{"formula": "Ti3C2N", "sg": "I4/mmm", "case": "using the Zr3C2N cell parameters", "xc": "r²SCAN+rVV10+SOC", "calculated electronic band gap [eV]": 0.00}
{"formula": "tetragonal HfO2", "case": "under +1.8% shear between [001] and [110]", "measured": "unstrained HfO2 (phase not stated): band gap = 5.8 eV (approximate value)", "xc": "TPSS", "calculated electronic band gap [eV]": 4.70}
{"formula": "SrMgOTe", "sg": "P63mc", "xc": "vdW-DF2", "calculated electronic band gap [eV]": 2.09}
{"formula": "ordered In0.75Ga0.25Te", "sg": "R3m", "xc": "HSE06+D3(BJ)", "calculated electronic band gap [eV]": 0.68}
{"formula": "cesium potassium thallium hydride (CsK2Tl2H5)", "sg": "C2/m", "xc": "HSE12s+SOC", "calculated electronic band gap [eV]": 0.34}
{"formula": "barium lutetium tungsten oxide (Ba2LuWO6)", "sg": "C2/m", "xc": "AM05", "calculated electronic band gap [eV]": 0.00}
{"formula": "rubidium potassium indium bromide (Rb2KInBr4)", "sg": "P2/m", "xc": "mTASK", "calculated electronic band gap [eV]": 5.43}
{"formula": "indium gallium zinc oxide (InGaZnO4)", "sg": "R3m", "measured": "InGaZnO4 (R-3m): band gap = 3.27 eV (powder, optical gap)", "xc": "mBEEF", "calculated electronic band gap [eV]": 1.88}
{"formula": "ordered Mg0.5Cd0.5Se", "sg": "P-4m2", "xc": "HSE06 hybrid DFT", "calculated electronic band gap [eV]": 2.48}
{"formula": "Cs2SnBr3ClI2", "sg": "Fmm2", "xc": "HSE06 hybrid DFT", "calculated electronic band gap [eV]": 1.85}
{"formula": "intermetallic Ni6In5Sn", "sg": "R32", "case": "under +2.25% shear between [0001] and [1-100]", "xc": "rMS-RPBEl", "calculated electronic band gap [eV]": 0.00}
{"formula": "Ga2AlIn2Sb5", "sg": "R3m", "xc": "SCAN+rVV10", "calculated electronic band gap [eV]": 0.00}
{"formula": "Sc2O2S", "sg": "P-3m1", "case": "-3% uniaxial strain along [0001]", "xc": "N12", "calculated electronic band gap [eV]": 2.19}
{"formula": "Ru2PtCuAl2", "sg": "C2", "xc": "SOGGA11", "calculated electronic band gap [eV]": 0.00}
{"formula": "HfZrGe2O8", "sg": "Cm", "case": "pressurized to 10 GPa", "xc": "HSE06 hybrid DFT", "calculated electronic band gap [eV]": 5.90}
{"formula": "Ba3Bi2O5Se", "sg": "P4/mmm", "xc": "rMGGAC", "calculated electronic band gap [eV]": 0.46}
{"formula": "Ga5PAs3Sb", "sg": "R3m", "xc": "r²SCAN+D3(BJ)-ATM", "calculated electronic band gap [eV]": 0.17}
{"formula": "intermetallic WMoRhCu", "sg": "Pmmm", "xc": "WC", "calculated electronic band gap [eV]": 0.00}
{"formula": "K2ZnGeCl6", "sg": "R3", "case": "biaxially strained by -1.5% in the (10-10) plane", "xc": "GGA-PBEsol", "calculated electronic band gap [eV]": 3.34}
{"formula": "MgTe", "sg": "P42/mnm", "measured": "MgTe (phase not stated): band gap = 3.49 eV", "xc": "HSE06 hybrid DFT", "calculated electronic band gap [eV]": 3.28}
{"formula": "scandium nitride (Sc2N)", "sg": "P63mc", "case": "biaxially strained by +1.2% in the (11-20) plane", "xc": "HSE06 hybrid DFT", "calculated electronic band gap [eV]": 0.00}
{"formula": "Ba4SnSiO8", "sg": "Pm", "xc": "HSE06 hybrid DFT", "calculated electronic band gap [eV]": 4.86}
{"formula": "ordered Ge0.25Si0.75", "sg": "P-4m2", "case": "under uniaxial strain of +1.6% in the [100] direction", "xc": "r2SCAN meta-GGA", "calculated electronic band gap [eV]": 0.55}
{"formula": "intermetallic IrPt2Ag", "sg": "Pmmm", "xc": "HSE06 hybrid DFT", "calculated electronic band gap [eV]": 0.00}
{"formula": "palladium silver arsenide (Pd2AgAs)", "sg": "Fm-3m", "xc": "GAM", "calculated electronic band gap [eV]": 0.00}
{"formula": "MgHfCuZn", "sg": "F-43m", "xc": "N12-SX", "calculated electronic band gap [eV]": 0.00}
{"formula": "Al4N3As", "sg": "Pmm2", "case": "using the Ga4N3As cell parameters", "xc": "HSE06 hybrid DFT", "calculated electronic band gap [eV]": 0.00}
{"formula": "gallium antimonide (GaSb)", "case": "biaxially strained by -2% in the (001) plane", "measured": "unstrained GaSb (zincblende, F-43m): band gap = 0.81 eV (4 K)", "xc": "M06-SX", "calculated electronic band gap [eV]": 1.10}
{"formula": "CaZnTeO5", "sg": "C2/c", "xc": "evGW@r²SCAN", "calculated electronic band gap [eV]": 5.25}
{"formula": "ordered W0.75Mo0.25", "sg": "P4/nmm", "xc": "optB88-vdW", "calculated electronic band gap [eV]": 0.00}
{"formula": "VSn3S5Se3", "sg": "Pm", "xc": "rVV10+SOC", "calculated electronic band gap [eV]": 0.00}
{"formula": "VInPF6", "sg": "P3", "xc": "HSE06 hybrid DFT", "calculated electronic band gap [eV]": 3.62}